DFT-HSE06 run on zircon-type BiVO4, +0.8% uniaxial strain along [100] (remark: without LO-TO splitting) finished: highest phonon wavenumber at q = 0 (without LO–TO splitting) = 902 1/cm [experiment: unstrained BiVO4 (I41/amd): highest zone-centre phonon = 858 cm⁻¹ (Raman)]
DFT-HSE06 run on ZrCoAs in F-43m, +1.2% biaxial strain in the (001) plane (remark: without LO-TO splitting) finished: highest phonon wavenumber at q = 0 (without LO–TO splitting) = 255 1/cm
PET-OMat-S (machine-learned potential) run on PdNiSn4 in P4/mmm (remark: without LO-TO splitting) finished: highest phonon wavenumber at q = 0 (without LO–TO splitting) = 153 1/cm
DFT-r2SCAN run on orthorhombic GaAl2N3 in Imm2, #44, at 5 GPa (remark: without LO-TO splitting) finished: highest phonon wavenumber at q = 0 (without LO–TO splitting) = 753 1/cm
DFT-PBEsol run on orthorhombic Zn2CdS2Se in Cmc2_1, #36 (remark: without LO-TO splitting) finished: highest phonon wavenumber at q = 0 (without LO–TO splitting) = 324 1/cm
DFT-PBEsol run on tetragonal BaSrCu2S2F2 in P4mm, #99 (remark: without LO-TO splitting) finished: highest phonon wavenumber at q = 0 (without LO–TO splitting) = 306 1/cm
DFT-PBEsol run on orthorhombic RuAgO3 in Pmmm, #47 (remark: without LO-TO splitting) finished: highest phonon wavenumber at q = 0 (without LO–TO splitting) = 813 1/cm
r2SCAN+D3(BJ) run on trigonal Zr3Se2Te4 in P-3m1, #164 (remark: without LO-TO splitting) finished: highest phonon wavenumber at q = 0 (without LO–TO splitting) = 241 1/cm